| compound | symmetry | functional | bulk modulus K [GPa] | lab value |
|---|---|---|---|---|
| B1 YN | - | r²SCAN | 170 | - |
| N4 Nd2 Ta1 Y1 | C2/c | r²SCAN | 179 | - |
| Gd2IrTe | Pnma | r²SCAN+rVV10 | 78 | - |
| Re3 Sc2 Si1 | P63/mmc | r²SCAN | 212 | - |
| Cu1 O2 Pd1 | Pmna | r²SCAN | 174 | - |
| Cu1 Ir1 Te4 | P21/c | r²SCAN+rVV10 | 86 | - |
| Al5 Cu2 Ni3 | R-3m | r²SCAN | 162 | - |
| AlB3C3 | P6322 | r²SCAN | 189 | - |
| Ba1 C8 F3 K19 N16 O1 | C2 | r²SCAN+rVV10 | 37 | - |
| As2 Na2 Nb2 O1 | I4/mmm | GGA-PBEsol | 74 | - |
| tetragonal CrB | I41/amd | r²SCAN | 270 | CrB (Cmcm): bulk modulus = 269 GPa (powder, X-ray diffraction under hydrostatic compression) |
| Hg7In2Se8S2 | P-4 | r²SCAN+rVV10 | 37 | - |
| Be17 Nb2 | C2/m | r²SCAN | 141 | Be17 Nb2 (hR19, R-3m): bulk modulus = 141 GPa |
| Cu2 Na1 O4 | P2/c | r²SCAN | 64 | - |
| RhPd3ZnIn3 | R-3m | r²SCAN | 148 | - |
| Cs2Rb2BaSrTh2O8 | Pma2 | r²SCAN | 63 | - |
| Cs2 Cu2 S4 Sn1 | Fddd | r²SCAN+rVV10 | 19 | - |
| Ge2 Hf1 Ru4 Ti1 | R-3m | r²SCAN | 239 | - |
| Nb3Cr3C | Fd-3m | r²SCAN | 250 | - |
| C1 Ni8 | C2/m | GGA-PBEsol | 218 | - |
| Ir1 Ni1 Si2 | Pmn21 | r²SCAN | 205 | - |
| Hf3 N4 Na1 | R-3m | r²SCAN | 165 | - |
| Rb2BeSiTe2Se2 | C2/c | r²SCAN+rVV10 | 17 | - |
| ordered ReGa0.5Al0.5 | P4mm | r²SCAN | 240 | - |